Calculated properties

According to DFT-PBE, A15 Nb$_3$Ga in Pm$\bar{3}$n has a net magnetic moment of 0.00 μB per atom.
At the DFT-PBE level, Ce2TcSi3 in P6/mmm shows a net magnetic moment of 0.00 μB per atom.
According to DFT-r2SCAN, NbRu2Zn in P4/mmm has a volume of 14.6 Å³ per atom.
At the r2SCAN+U+rVV10 level, BeWCl$_5$ in C2/m shows a net magnetic moment of 0.00 μB per atom.
At the r2SCAN+U level, Cu$_2$CoF$_9$ in P$\bar{3}$m1 shows a largest atomic moment of 3.02 μB and a magnetisation of 0.00 T.
According to DFT-HSE06, BaNd2PtO5 in P4/mbm (remark: 4f levels left out) has a theoretical band gap of 3.74 eV.
At the r2SCAN+rVV10 level, Li$_9$Rh$_4$Cd$_2$In$_5$ in R3m shows a volume of 16.3 Å³ per atom.
At the DFT-r2SCAN level, Ca$_2$ZnWO$_6$ in P2$_1$/c shows a bulk modulus of 156 GPa.
At the DFT-HSE06 level, CsSnI$_2$Br perovskite in P4/mmm shows a theoretical least direct gap of 0.47 eV and a theoretical band gap with spin-orbit coupling of 0.13 eV. Measurements on CsSnI2Br (alloy, Pm-3m) find a band gap of 1.41 eV (film, 295 K, diffuse reflectance). Measurements on CsSnI2Br (phase not stated) find an optical gap of 1.37 eV (Tauc plot).
According to DFT-r2SCAN, CuZrF$_6$ (copper(II) hexafluorozirconate) in P$\bar{1}$ has a largest atomic moment of 0.81 μB, a magnetisation of 0.00 T and a lead of parallel spins over the best other order of -1 meV per magnetic atom.
At the r2SCAN+rVV10 level, Li4BN2(N3) in Cmmm shows a net magnetic moment of 0.00 μB per atom.
According to DFT-r2SCAN, Na$_3$Mg$_2$NbO$_6$ in C2/m has a volume of 10.9 Å³ per atom.
According to r2SCAN+rVV10, FeOCl (iron oxychloride) in Pmn2$_1$ has a density of 3.38 g/cm³ and a cohesive energy of 4.44 eV/atom. Measurements on FeOCl (Pmmn) find a density of 3.606 g/cm³ (single crystal, X-ray density).
According to r2SCAN+rVV10, PrThSbS in P6$_3$mc (remark: 4f moments left out) has a net magnetic moment of 0.00 μB per atom.
At the DFT-r2SCAN level, the (0001) surface of LaMgGa in P-62m shows a surface energy of 1.16 J/m².
At the r2SCAN+rVV10 level, LaPtAu in Pnma shows a net magnetic moment of 0.00 μB per atom.
According to DFT-r2SCAN, KTaF$_6$ (potassium hexafluorotantalate) in P4$_2$/mcm has an electronic permittivity by r2SCAN of 2.03.
According to DFT-HSE06, LiAuCl2 in P63/mmc has a theoretical least direct gap of 4.34 eV.
At the DFT-r2SCAN level, Al$_2$SiO$_2$N$_2$ in Cmc2$_1$ shows a density of 2.84 g/cm³, an energy above competing phases of 102 meV/atom and a cohesive energy of 6.08 eV/atom. In experiments on Al2SiO2N2 (β, P63/m), the density is 3.045 g/cm³ (calculated from lattice parameters).
At the DFT-HSE06 level, Rb2HgTe in Fm-3m shows a theoretical least direct gap of 2.58 eV.
At the r2SCAN+U level, TlTiF$_5$ in I2$_1$2$_1$2$_1$ shows a volume of 16.3 Å³ per atom.
At the DFT-PBE level, La$_6$YPd$_3$ in P6$_3$mc shows a net magnetic moment of 0.00 μB per atom.
According to DFT-r2SCAN, Ca$_5$Sn$_3$ in I4/mcm has a formation energy of -0.72 eV per atom.
According to r2SCAN+U, Fe$_2$O(AsO$_4$) in C2/c has a largest atomic moment of 3.95 μB and a magnetisation of 0.00 T.
At the DFT-r2SCAN level, ZnInPS in I2$_1$2$_1$2$_1$ shows an electronic permittivity by r2SCAN of 7.54.
According to DFT-r2SCAN, Cs$_2$KLaF$_6$ in I4/m has a formation energy of -3.54 eV per atom.
At the r2SCAN+rVV10 level, KNH$_2$ (potassium amide) in P2$_1$/m shows a volume of 12.7 Å³ per atom. When it is measured, the volume is 13.86 Å³/atom (diffraction).
According to r2SCAN+U, BiFeIrO$_6$ in P312 has a largest atomic moment of 3.93 μB, a magnetisation of 0.00 T, a size of the spin polarisation at Fermi level of 0.0 % and a lead of parallel spins over the best other order of -22.1 meV per magnetic atom.
According to DFT-PBE, Ba$_2$ScMoO$_6$ in Fm$\bar{3}$m has an energy above competing phases of -41 meV/atom.
According to PET-MAD, harmonic (on a structure that the potential relaxed and DFT didn't), RbNaZrF$_6$ in P4/nmm has a lowest optical phonon at Γ (negative if imaginary) by a learned potential of 51 cm⁻¹, a highest phonon at Γ without the LO shift by a learned potential of 593 cm⁻¹, a lowest phonon among the waves that double the cell (negative if imaginary) by a learned potential of 13 cm⁻¹, a most imaginary phonon (negative, or 0 if there is none) by a learned potential of 0 cm⁻¹, a top of the phonon spectrum by a learned potential of 636 cm⁻¹ and a mean phonon frequency by a learned potential of 228 cm⁻¹.
According to DFT-r2SCAN, jacobsite (manganese ferrite) has a net magnetic moment of 0.71 μB per atom. Experimentally, it has a saturation moment per atom of 0.657 μB (spinel, approximate).
At the r2SCAN+rVV10 level, ordered HgI$_{0.5}$Br$_{1.5}$ in Pmc2$_1$ shows a volume of 33.6 Å³ per atom.